Simulation summary

Task: estimate the HSE06@PBE result for CuPt-ordered Ga2PAs(11-20) (d_slab = 4.0 Å).
Answer: conduction band minimum below the vacuum level 3.39 eV

Q: What does EAM (force field) give for AuPd(11-20) in R-3m (d_slab = 8.5 Å)?
A: The surface energy per unit area is 1.43 J m-2.

Q: What does PBE give for the (010) face of zirconium titanate (ZrTiO4) in P2_12_12 (d_slab = 7.7 Å)?
A: The calculated band gap Eg is 2.60 eV.
In experiments on bulk ZrTiO4 (alloy, Pbcn), the band gap is 3.65 eV (diffuse reflectance at room temperature).

Q: What does WC give for FeCo(010) in P2_1/m (d_slab = 11.8 Å)?
A: The DOS near EF (about ±0.2 eV) is 0.962 states/eV per atom, the electron spin polarization in an energy window around EF is -65.46 % and the largest atomic spin magnetic moment is 2.738 μB.

Q: What does PBEsol give for SnZnMgGeO6 in R3?
A: The calculated band gap Eg is 2.31 eV.

Task: estimate the LDA result for HfSnO3 in R-3.
Answer: orientationally averaged effective hole mass (harmonic average) 0.566 m0

Task: estimate the HSE06 result for cubic aluminum arsenide(110) (d_slab = 16.2 Å).
Answer: calculated band gap Eg 1.73 eV
As measured, bulk AlAs (F-43m) has a band gap of 2.16 eV (approximate).

Q: What does PBE+D3(BJ) give for a neutral bromine-on-selenium antisite defect in antimony selenobromide (SbSeBr) in Pnma (24-atom supercell)?
A: The average outward breathing displacement of the defect's nearest neighbours is 0.158 angstrom and the maximum atomic displacement in the host lattice is 0.375 angstrom.

Task: estimate the PBEsol result for the (100) face of low cristobalite (silica) (d_slab = 10.1 Å).
Answer: calculated smallest direct gap 2.294 eV
Experiment gives bulk SiO2 (P42/mnm) an optical gap of 8.75 eV (single crystal, 290 K, optical absorption threshold).

Task: estimate the PBE+D3(BJ) result for BiSbTe3 in P2/m.
Answer: mean atomic volume 32.8 Å3/atom

Task: estimate the PBE0@PBE result for CuPt-type AlInP2(11-20) (d_slab = 6.0 Å).
Answer: calculated band gap Eg 1.88 eV
In the lab, In0.5Al0.5P (zincblende random alloy, F-43m) shows a smallest direct gap of 2.6 eV (film, low-temperature optical absorption).

Task: estimate the PBE+D3(BJ) result for Sn3ZrS4Se4 in P3m1.
Answer: lattice parameter a 3.723 angstrom and lattice constant c 23.76 angstrom